{"compound": "MnP-type PdSi", "system": "at 3 GPa", "experiment": "PdSi (Pnma) at ambient pressure: volume = 14.51 Å³/atom (diffraction)", "method": "DFT-PBEsol", "atomic volume [Å3/atom]": 14}
{"compound": "Sn3P4", "space_group": "No. 215", "system": "biaxial ε_∥ = +1.6%, (111) plane", "method": "DFT-PBEsol", "atomic volume [Å3/atom]": 25}
{"compound": "Ge2SnC2", "space_group": "No. 44", "method": "rev-vdW-DF2", "atomic volume [Å3/atom]": 17}
{"compound": "MoIr", "space_group": "Pnma", "experiment": "MoIr (Pmma): volume = 14.64 Å³/atom (diffraction)", "method": "PET-OMAD-S (machine-learned potential)", "atomic volume [Å3/atom]": 15}